Calculated properties

Ga$_2$Ru (space group No. 70) by HSEsol → calculated bandgap energy 0.6 eV [observed: band gap 0.36 eV (polycrystal, 95% dense, Arrhenius fit of resistivity above 500 K)]
rock-salt silver monofluoride, based on the r2SCAN crystal structure by HISS → calculated bandgap energy 2.3 eV [observed: band gap 2.8 eV (4.8 K)]